With GGA-PBEsol, we obtain for Ba3Al2Si2 (space group Immm) (-1.5% biaxial strain in the (100) plane) an average volume per atom of 29.7 Å³/atom. Experimentally, unstrained Ba3Al2Si2 (Immm) has a volume of 29.86 Å³/atom (diffraction).
Calculations on PtZnAl2 (space group P-3m1) with PET-OMAD-S (machine-learned potential) yield an average volume per atom of 17.5 Å³/atom.